DFT results

[r²SCAN+D3(BJ)] ordered Ba₀.₃₇₅Sr₀.₆₂₅Si₂ (space group #6) (remark: doubtful): average high-frequency dielectric constant = 11.15, polarization-averaged long-wavelength refractive index = 3.339
[DSH] monoclinic arsenic triselenide (space group #14), [001] axis strained by -3%, remaining dimensions unchanged: calculated E_g = 1.92 eV [observed: unstrained As2Se3 (P21/c): band gap = 1.8 eV]
[HSE] Cd₂ZnS₂Te (space group #44): cell volume per atom = 26.5 A^3/atom
[r²SCAN+rVV10] zinc orthotitanate (space group #164): cell volume per atom = 11.3 A^3/atom [observed: Zn2TiO4 (P4322): volume = 10.81 Å³/atom (diffraction)]
[DFT-LDA] Li2O (space group Fm-3m): calculated E_g = 4.93 eV [observed: band gap = 8.0 eV (single crystal)]
[HSE] WRh2Al3 (space group P4/mmm): calculated E_g = 0.00 eV
[MACE-MPA-0 (machine-learned potential)] LiLaAg₂P₂ (space group #164): C44 = 32.61 GPa, Poisson's ratio (Voigt–Reuss–Hill average) = 0.315, v_L (polycrystal) = 4.403 km/s, polycrystalline shear wave velocity = 2.290 km/s, Debye temperature (elastic) = 286.2 K
[WC] Cs3RbH4Po4 (space group Imm2) (remark: doubtful: it includes the strain energy of another functional's geometry): heat of formation = -0.57 eV/atom
[r²SCAN] Mg₃ZnSe₂Te₂ (space group #160) (remark: without LO-TO splitting): top zone-centre optical mode = 317 cm-1
[r²SCAN] K₅AuI₄ (space group #12): cell volume per atom = 43.2 A^3/atom
[DFT-LDA] magnesium hexafluorotitanate (space group #12) (remark: doubtful): electron band mass = 6.89 m_0
[r²SCAN] Pd3Sn (space group Pmmn): DOS within ~0.2 eV of E_F = 0.359 states/eV per atom